Computed values

- monoclinic K₃Fe₂Cl₉ (C2, monoclinic): r2SCAN+U+rVV10 density 2.64 g/cm³
- KNaZn2P2 (P-3m1): r²SCAN density 3.21 g/cm³, energy above competing phases -1 meV/atom, cohesive energy 2.51 eV/atom
- LiLa2SbN4 (I-4): r2SCAN+rVV10 volume 15.4 Å³/atom
- tetragonal SrLaTiO₄ (I4mm, tetragonal): r²SCAN volume 13.8 Å³/atom
- orthorhombic CsAuCl₂ (Cccm, orthorhombic): HSE calculated least direct gap 3.38 eV
- monoclinic KCo₄O₅ (C2/m, monoclinic): r2SCAN+U calculated band gap 0.96 eV
- Zn2NCl (R-3m): HSE calculated least direct gap 1.65 eV; vs observed: Zn2NCl (Pna21): band gap 3.21 eV
- monoclinic CsCrF₄ (C2/c, monoclinic): r2SCAN+U density 3.75 g/cm³, energy above competing phases 37 meV/atom
- orthorhombic Tl₂P₂S₆ (Immm, orthorhombic): r2SCAN+rVV10 density 4.54 g/cm³, energy above competing phases -47 meV/atom, cohesive energy 3.44 eV/atom
- monoclinic Zr₂SbSe₅I (P2₁/m, monoclinic), nonmagnetic calculation: r2SCAN+rVV10 volume 28.4 Å³/atom
- tetragonal LuScPtZn (P4/nmm, tetragonal): r²SCAN rise of pressure for each kelvin at fixed volume and 300 K by r2SCAN 4.28 MPa/K
- Tl2BrCl (I41md): r2SCAN+rVV10 net moment 0.00 μB/atom
- hexagonal YNi₃Pt₂ (P6/mmm, hexagonal): r²SCAN energy of formation -0.55 eV/atom
- tetragonal Rb₂SrSnTe₄ (I4̄2m, tetragonal): r2SCAN+rVV10 calculated band gap 1.40 eV
- trigonal Na₃Nb₃O₆(BO₃)₂ (P31m, trigonal): G0W0 with the Bethe-Salpeter equation (from r2SCAN) (remark: estimated for the indirect exciton, with the direct one at 4.44 eV) calculated optical gap by G0W0 and the Bethe-Salpeter equation 4.25 eV
- monoclinic VSe₂I₂ (C2/m, monoclinic): a test of r2SCAN+rVV10's magnetic order (no splitting calculated) mean altermagnetic splitting in HSE06 0.000 eV